DFT results

Within PBEsol, a sheet of PtSSe is found to have a mean in-plane Young's modulus of the sheet of 73.57 N/m.
Within BLYP, ordered PdIrGe0.5Si0.5 (space group P-6m2) is found to have a density of states within about 0.2 eV of the Fermi level of 0.512 states/eV per atom.
Within PBEsol, ordered Sn1.5Ge1.5N4 (space group P-6) is found to have a volume of 14.2 Å³ per atom.
ReSTe (space group F-43m) was studied in PBEsol, where its volume equals 21.0 Å³ per atom. In the lab, it shows a volume of 21.11 Å³/atom (296 K, diffraction).